compound, symmetry, case, theory, result, lab value
Hg4SSeTe2, P4/mmm, -, r2SCAN+rVV10, electronic density of states near the Fermi level (within about 0.2 eV) 0.531 states/eV per atom, -
Sn₂GeSi, P-4m2, "(001) biaxial strain, ε = +1%", GFN1-xTB (tight binding), lowest zone-center optical phonon frequency (negative if imaginary) 21.35 cm^-1, -
GeSb₂SeTe₃, -, 2D sheet, PBE0@PBE, calculated bandgap energy 1.5 eV, -
Sn₅Ge₂Si₃, R3m, uniaxially strained by -1.5% along [0001], GFN1-xTB (tight binding), strain energy 1.344 meV/atom; tension-positive uniaxial stress -1.001 GPa, -
Sr2AgInO4, P4/mmm, -, DFT (PBE), V/N 18 Å^3/atom, -
Mo, Im-3m, -, DFT (PBE), elastic stiffness constant C44 99.16 GPa; Poisson's ratio from the Hill-averaged bulk and shear moduli 0.304; polycrystalline longitudinal sound velocity 6.422 km s⁻¹; transverse elastic wave velocity in the polycrystal 3.408 km s⁻¹; θD from elastic constants 451.7 K, "C44 110 GPa (bcc, single crystal, 298 K), Poisson's ratio 0.293 (bcc), longitudinal speed of sound 6.29 km/s (293 K), transverse speed of sound 3.4 km/s (293 K), Debye temperature 380 K (approximate value)"
SiC, P6₃/mmc, uniaxially strained by +1% along [11-20], DFT (PBE), lowest zone-center optical phonon frequency (negative if imaginary) 138.3 cm^-1, -
La₃Ni₃Si₇, Amm2, -, DFT (PBE), net magnetization 0.0 μB per atom, -
AuLi₂AsTe₄, P-42m, -, DFT (PBEsol), "ρ_calc 5.600 g/cm3; mean nearest-neighbor separation 2.666 angstrom; lattice constant a 6.179 angstrom; ⟨dNN⟩ (Te site, 4-fold coordination) 2.676 angstrom", -
Al₁₂P₆BiSb₄As, Cm, -, MACE-MPA-0 (machine-learned potential), bulk modulus B0 70 GPa, -
ZrSnSe2Te2, -, "sheet, +1.2% uniaxial strain along a shortest lattice vector", CHGNet 0.3.0 (machine-learned potential), strain energy 0.225 meV/atom; uniaxial membrane stress (negative in compression) 0.150 N/m, -
Cs₂CuInI₆, Fm-3m, at p = 4 GPa, hybrid DFT (HSE06), calculated bandgap energy 0.0 eV, -
NaLiY2Se4, Cm, -, mBJ, directional harmonic mean hole mass ⟨1/mh*⟩⁻¹ 0.564 m_0, -
WTi₃Si₄, Pmm2, "(001) biaxial strain, ε = -0.5%", DFT (PBE), lattice constant a 2.996 angstrom; unit-cell parameter b 8.115 angstrom; c lattice constant 4.886 angstrom; ρ_calc 6.148 g/cm3; mean nearest-neighbor separation 2.620 angstrom; shortest center-to-vertex distance in the Ti coordination polyhedron 2.613 angstrom, -
NaPt₂S₃, R-3m, -, DFT (PBEsol), elastic stiffness constant C13 20.73 GPa; elastic stiffness constant C33 39.94 GPa; elastic stiffness constant C44 7.33 GPa; Poisson's ratio from the Hill-averaged bulk and shear moduli 0.313; polycrystalline longitudinal sound velocity 3.017 km s⁻¹; transverse elastic wave velocity in the polycrystal 1.575 km s⁻¹, -
Ag₂LiScCl₆, Fm-3m, -, DFT-LDA, V/N 21 Å^3/atom, -
PtCo₂Ge₆, Immm, -, PET-OMat-S (machine-learned potential), lowest zone-center optical phonon frequency (negative if imaginary) 75.59 cm^-1, -
MnP₂FeO₆, R3, "(0001) biaxial strain, ε = -1.5%", DFT (PBE), V/N 15 Å^3/atom, -
Mn₃O₄, Fdd2, -, optB88-vdW, maximum local spin moment 4.164 μB, "Mn3O4 (I41/amd): ordered moment 4.65 μB (for Mn, the largest, on the Mn²⁺ site, at 4.2 K, by neutron diffraction)"
In₄Se₃S, P-6m2, -, PBE+D3(BJ), average electron effective mass 0.09 m_0, -
LiCoSbO₄, Imma, -, PBE+U, V/N 12 Å^3/atom, -
LuNbC2, R-3m, -, DFT (PBE), V/N 13 Å^3/atom, -
HfSeN₂S, I-4m2, -, PET-MAD-S 1.6 (machine-learned potential), lowest zone-center optical phonon frequency (negative if imaginary) -82.06 cm^-1, -
MoTe2, -, sheet, rSCAN, EA 4.0 eV, -